Calculated properties

Experiment gives Al0.75Ga0.25N (alloy, wurtzite, P63mc) a band gap of 5.25 eV (film, 300 K, deep-UV photoluminescence). According to GLLB-SC, GaAl3N4 [#12] (biaxially strained by -1.5% in the (001) plane, cell otherwise fixed) has a computed direct band gap of 6.089 eV.
At the DFT (r2SCAN) level, Lu2SbTe [#123] shows a Debye temperature from elastic constants of 231.1 K.
At the hybrid DFT (HSE06) level, LaInF6 [#225] shows a second-order elastic constant C44 of 8.95 GPa and a ν (Hill average) of 0.341.
At the DFT (PBEsol) level, CaZnP [#12] (uniaxial [010] strain of +1%) shows a softest optical mode frequency at q = 0 (negative if unstable) of 124.3 cm-1.
At the DFT (PBEsol) level, Ti2Si3C5 [P3m1] shows a ΔHf of -0.1 eV/atom.
According to optPBE-vdW, PtSSe [#12] has a computed direct band gap of 0.894 eV.
At the DFT (PBEsol) level, K2Ca2IBr5 [P1] shows an atomic volume of 37 Å³ per atom.
According to DFT (r2SCAN), vanadium(III) sulfide [#167] (at p = 2 GPa) has a D(E) averaged from about 0.2 eV below to about 0.2 eV above EF of 0.570 states/eV per atom.
According to PBE0, CaSr2Br6 [#166] has a computed direct band gap of 6.258 eV.
According to DFT (PBEsol), Lu2S2Te [#71] has a softest optical mode frequency at q = 0 (negative if unstable) of 34.36 cm-1, a ⟨ε∞⟩ of 7.776 and a mean long-wavelength refractive index of 2.788.
At the DFT (r2SCAN) level, Li3RhO4 [#65] (ε_biax = -1% in the (010) plane) shows a highest phonon frequency at q = 0 for the cell used in the calculation of 682.3 cm-1, a highest spin magnetic moment among all atomic sites of 0.922 μB, a strain energy of 1.029 meV/atom and a ⟨σ∥⟩ (tension positive) of -1.929 GPa.
According to PET-OMAD-S (machine-learned potential), YZrBi [#139] (lattice fixed to that of ScZrBi) (remark: without LO-TO splitting) has a highest Γ-point phonon frequency of 210 cm-1.
At the DFT (r2SCAN) level, HfZr3Ni2Ga6 [#160] shows a mass density of 8.544 g/cm³, a mean NN distance of 2.671 Å, a cell parameter a of 5.208 Å, a cell length c of 24.52 Å, a mean interatomic distance between hafnium and its 16 nearest neighbouring atoms of 3.046 Å and a mean interatomic distance between zirconium and its 16 nearest neighbouring atoms of 3.049 Å.
According to PET-OMAD-S (machine-learned potential), Au3B2 [#167] (remark: without LO-TO splitting) has a highest Γ-point phonon frequency of 863 cm-1.
According to DFT (PBEsol), L12 Pt3Ge [#221] has a D(E) averaged from about 0.2 eV below to about 0.2 eV above EF of 0.381 states/eV per atom and an average electron speed at the Fermi level of 3.297 10⁵ m/s.
According to r2SCAN-L, Ga3AlN2SbP [Cm] (remark: doubtful: the cell and its end members may not have kept one structure) has a mixing energy relative to Ga3AlN2P2 and Ga3AlN2Sb2 in the Cmm2 structure of 82.50 meV/atom.
At the PET-OMAD-S (machine-learned potential) level, TiTaC2 [#99] shows an atomic volume of 10 Å³ per atom.
According to r2SCAN-L, RePt2 [Cmcm] has an atomic volume of 15 Å³ per atom.
At the DFT (r2SCAN) level, Mg3TaPd4 [#123] (lattice fixed to that of Mg3HfPd4) shows a D(E) averaged from about 0.2 eV below to about 0.2 eV above EF of 0.642 states/eV per atom.
According to HISS, LiLu2RuO6 [#14] (uniaxial [010] strain of -1.6%) has a computed bandgap energy of 3.2 eV.
At the rSCAN level, Nb2AlC [#160] shows a D(E) averaged from about 0.2 eV below to about 0.2 eV above EF of 0.369 states/eV per atom and an average electron speed at the Fermi level of 5.167 10⁵ m/s.
According to HSEsol, LaTiAs [#129] (remark: without LO-TO splitting) has a highest Γ-point phonon frequency of 304 cm-1.
According to DFT (LDA), chalcopyrite MgSiAs2 [I-42d] has an atomic volume of 23 Å³ per atom.
At the HSE06+BSE level, In2HfCl2Br4 [#12] shows a binding energy Eb of the lowest-energy direct exciton of 0.644 eV, a photon energy of the first optically allowed exciton resonance of 3.077 eV and a 589 nm refractive index with excitonic contributions included of 2.417.